Computed values

Calculations on ZnCN2 (I-42d, No. 122) with r2SCAN+rVV10 yield a ΔE_f of -0.17 eV/atom. With r2SCAN with the RPA's correction, we obtain for a neutral O vacancy in Pb3BiIr4O14 (R-3m) a RPA-corrected oxygen vacancy formation energy of 0.82 eV. Calculations on RuZnN2(213) surface (I-42d, No. 122) with r2SCAN meta-GGA yield a surface formation energy of 1.19 J/m2. Calculations on CuHf2Si2PSe (P4/nmm, No. 129) with r2SCAN+rVV10 yield a density of 8.59 g/cm³, an energy above the convex hull of competing phases of 14 meV atom⁻¹, a cohesive energy E_c of 5.67 eV/atom and a density of states at the Fermi level of 0.12 per eV per atom. Calculations on CsPt2In3 (P4/nmm) with r2SCAN+rVV10 yield a surface energy of the most stable facet and termination of 0.16 J/m2 and a WF of the most easily formed facet in its most stable termination of 1.65 eV. With r2SCAN meta-GGA, we obtain for GaPtBa (P-6m2, No. 187) a net magnetic moment μ of 0.00 μB per atom. Calculations on Sr3GeSe4 (I-43m) with r2SCAN+rVV10 yield a net magnetic moment μ of 0.00 μB per atom. With HSEsol, we obtain for CsKLi4Se2S (P4/nmm) a net magnetic moment μ of 0.00 μB per atom. Calculations on Al12Ru7Ni6Te (P-4m2, No. 115) with r2SCAN meta-GGA yield a volume per atom of 13.6 Å3/atom. Calculations on Bi2LiTe4 (R-3m, No. 166) with r2SCAN+rVV10 yield a ΔE_f of -0.38 eV/atom. With HSE06 hybrid DFT, we obtain for tetragonal scheelite VBiO4 (I4_1/a, No. 88) a ΔE_f of -1.95 eV/atom. Calculations on Sn2IrNi (Pnnm, No. 58) with r2SCAN+rVV10 yield a ΔE_f of -0.28 eV/atom. With r2SCAN meta-GGA, we obtain for MgLaSiO4F (C2/c, No. 15) a density of 4.68 g/cm³, an energy above the convex hull of competing phases of -8 meV atom⁻¹ and a cohesive energy E_c of 6.33 eV/atom. With r2SCAN meta-GGA, we obtain for Ti8C2N (C2/m, No. 12) a volume per atom of 13.9 Å3/atom. Calculations on Rh2SiAs (Pmn21) with r2SCAN meta-GGA yield a shear modulus of elasticity of 93 GPa and a Young's modulus E of 241 GPa. Calculations on Ni2TlCs3Te4 (Cmcm, No. 63) with r2SCAN meta-GGA yield a volume per atom of 35.4 Å3/atom. With r2SCAN meta-GGA, we obtain for Cr3C6Sb2Te2 (P-3m1, No. 164) a bulk modulus K of 52 GPa. With HSE06+D3, we obtain for famatinite Ga3InAs4 a calculated electronic band gap of 1.25 eV. In the lab, In0.25Ga0.75As (alloy, F-43m) shows a band gap of 1.18 eV (film, strained on GaAs, optical measurement). Calculations on Al8Ga23HfSb32 (Imm2, No. 44) with r2SCAN+rVV10 (remark: the magnetic order is undecided) yield a net magnetic moment μ of 0.00 μB per atom. With r2SCAN meta-GGA, we obtain for Ti4Al2Bi (Fmmm) a bulk modulus K of 74 GPa. With r2SCAN meta-GGA, we obtain for Rh2AlY2F15 (R-3c, No. 167) a net magnetic moment μ of 0.00 μB per atom. With r2SCAN, against HSE06's band edges, we obtain for interstitial H in Ag2ZnSiSe4 (I-4) a donor depth below E_c of 0.69 eV, a distance of the deepest charge transition level from the closer band edge of 0.69 eV, an acceptor charge transition level referenced to the VBM of 1.29 eV and a formation energy of H_i⁺ at the VBM of 0.61 eV. Calculations on rock-salt CoO (Fm-3m, No. 225) with r2SCAN meta-GGA yield a net magnetic moment μ of 0.00 μB per atom. With r2SCAN meta-GGA, we obtain for the (011) surface of NiRu (Pmmn) an electron work function of 4.92 eV. Calculations on HgTa28Te4Se4 (P4mm, No. 99) with r2SCAN+rVV10 yield a ΔE_f of -0.23 eV/atom. Calculations on Sn2Ca6O (Fm-3m, No. 225) with r2SCAN, for its lowest face yield a surface energy of 0.72 J/m2 and a surface IP of 2.06 eV. With DFT (PBEsol), we obtain for Hg2Sc7B12 (P-3m1, No. 164) a ΔE_f of -0.81 eV/atom. With a fit to the RPA's screening (on r2SCAN's bands), we obtain for HfSr2SiO6 (Fm-3m, No. 225) a range-separation parameter of the model dielectric function of 1.50 Å⁻¹. With r2SCAN meta-GGA, we obtain for the (031) surface of Pd2Cu (Immm) an electron work function of 5.14 eV. With r2SCAN+rVV10, we obtain for Cd2HgS3 (Cc, No. 9) a volume per atom of 25.2 Å3/atom. Calculations on Al5V5O20·H2O (P1, No. 1) with r2SCAN meta-GGA yield a ΔE_f of -2.65 eV/atom. Calculations on farringtonite Mg3P2O8 with a hybrid's calculation of manganese's light (HSE06 ΔSCF on r2SCAN+U's structure, scaled to measurement) yield an emission energy E_em of Mn²⁺ of 2.01 eV.